Computed values

| Formula | Space group | System | Functional | Result | experiment |
|---|---|---|---|---|---|
| TaSe2H | R3m | - | HSE06+D3 | density 8.362 g/cm³; mean distance to the nearest neighbour 2.291 Å; lattice constant a 3.399 Å; lattice constant c 20.24 Å; mean distance from the Se site to its 6 nearest neighbours 2.621 Å | - |
| orthorhombic Ca2InPN4 | Pmn2_1, orthorhombic | - | EV93 | hole mass (harmonic mean over directions) 2.328 m_e | - |
| rhombohedral In5PSb4 | R3m, rhombohedral | - | PBEsol | lowest optical phonon at the zone centre (negative if imaginary) 25.30 cm⁻¹ | - |
| rhombohedral K2PbSe2O8 | R-3m, rhombohedral | (11-20)-plane biaxial strain: -0.8% | PBEsol | volume 15.1 Å³/atom | - |
| Cu2Ag | Fd-3m | on the lattice of Cu2In | r2SCAN | density of states within about 0.2 eV of the Fermi level 0.313 states/eV per atom; Drude plasma energy (mean over directions) 6.766 eV; resistivity times mean free path, ρλ (mean over directions) 10.13 10⁻¹⁶ Ω m² | - |
| HfSn3SSe7 | P3m1 | - | LDA | hole mass (harmonic mean over directions) 0.272 m_e | - |
| rhombohedral Mg2AlB6 | R-3m, rhombohedral | - | r2SCAN | density of states within about 0.4 eV of the Fermi level 0.158 states/eV per atom; shear modulus (Hill average) 133.2 GPa; Young's modulus (Hill average) 317.6 GPa; highest zone-centre vibration of the computed cell 834.1 cm⁻¹; energy of mixing from AlB2 and MgB2 in the P6/mmm structure -28.99 meV/atom; Poisson's ratio (Hill average) 0.193 | - |
| orthorhombic copper germanium selenide (Cu2GeSe3) | Cmc2_1, orthorhombic | - | r2SCAN | volume 21.6 Å³/atom | Cu2GeSe3 (Cc): volume = 21.48 Å³/atom (293 K, diffraction) |